Simulation summary

LiBeP in P-6m2, No. 187 by r2SCAN meta-GGA -> volume 15 Å³ per atom [experiment: LiBeP (P4/nmm): volume = 13.15 Å³/atom (diffraction)]